First-principles data

r2SCAN predicts that FeSiW [Ama2, no. 40] has a bulk modulus of 276 GPa.
r2SCAN gives Fe3H8Ni6 [C2/m, no. 12] a bulk modulus of 79 GPa.
r²SCAN+rVV10 predicts that Rh4Te4Zr3 [P-43m, no. 215] has a bulk modulus of 118 GPa.
r2SCAN gives NdCu3Ni4O12 [Im-3] a bulk modulus of 222 GPa.
r²SCAN+U gives titania [Imma, no. 74] a bulk modulus of 137 GPa. When TiO2 (rutile, P42/mnm) is measured, the bulk modulus is 211 GPa.
r2SCAN predicts that YZrAl [I4/mmm] has a bulk modulus of 70 GPa.
r2SCAN predicts that Al2Mn [C2/c, no. 15] has a bulk modulus of 96 GPa.
r2SCAN predicts that Ba2Cu3O6Y [P4/mmm, no. 123] has a bulk modulus of 100 GPa. Measurements on YBa2Cu3O6.0 (alloy, P4/mmm) find a bulk modulus of 100 GPa.
r²SCAN+rVV10 predicts that BiCs3S4 [Pnma, no. 62] has a bulk modulus of 16 GPa.
r2SCAN gives DyLa3Ni4 [P3m1, no. 156] a bulk modulus of 41 GPa.
r²SCAN+U gives FeAsO4·H2O [C2/c] a bulk modulus of 64 GPa.
r²SCAN+rVV10 gives CdH2Rb2Te2Zn [Pna21, no. 33] a bulk modulus of 26 GPa.
r2SCAN gives As4Ba2O2TaTi3 [Pmma, no. 51] a bulk modulus of 80 GPa.
r2SCAN predicts that AgIrO3 [Pn-3] has a bulk modulus of 85 GPa.
r²SCAN+rVV10 predicts that BiCsLi2 [R-3m, no. 166] has a bulk modulus of 9 GPa.
r2SCAN gives MgO4ScY [Pnma, no. 62] a bulk modulus of 164 GPa.
r²SCAN+rVV10 gives alpha-SnS [Pnma] a bulk modulus of 33 GPa. In the lab, it shows a bulk modulus of 36.6 GPa (synchrotron powder XRD under pressure).
r2SCAN predicts that NbSnTa [P4/nmm, no. 129] has a bulk modulus of 153 GPa.
PBEsol gives Ta2ReB2 [Pmmn] a bulk modulus of 321 GPa.
r²SCAN+U gives Ho5Mn2O12 [C2/m, no. 12] a bulk modulus of 174 GPa.
r2SCAN predicts that InSr5 [P21/c, no. 14] has a bulk modulus of 14 GPa.
r²SCAN+rVV10 gives CsAcO2 [R-3m] a bulk modulus of 66 GPa.
r2SCAN predicts that HfTi4N5 [R-3m] has a bulk modulus of 286 GPa.
r2SCAN predicts that wurtzite manganese monoxide has a bulk modulus of 118 GPa. In experiments on MnO (rock salt, Fm-3m), the bulk modulus is 149.22 GPa (280 K, isothermal, pulse ultrasonics).
r2SCAN gives BiAlO4 [P-421m] a bulk modulus of 181 GPa.
PBEsol gives La3NTe [Pnma, no. 62] a bulk modulus of 57 GPa.
r2SCAN predicts that Al2LaPt3 [P6/mmm, no. 191] has a bulk modulus of 159 GPa.
r²SCAN+rVV10 gives moganite (silicon dioxide) a bulk modulus of 33 GPa. In experiments on SiO2 (rutile-type (stishovite), P42/mnm), the bulk modulus is 309.9 GPa (300 K, X-ray diffraction in diamond anvil cell).
r²SCAN+rVV10 predicts that AlCuK2P2 [P-4m2, no. 115] has a bulk modulus of 37 GPa.
r2SCAN gives N5Ti4 [P-4m2, no. 115] a bulk modulus of 126 GPa.
r2SCAN gives MnNi5 [Cmmm, no. 65] a bulk modulus of 197 GPa.
r2SCAN predicts that boron suboxide [R-3m, no. 166] has a bulk modulus of 237 GPa. As measured, it has a bulk modulus of 181 GPa.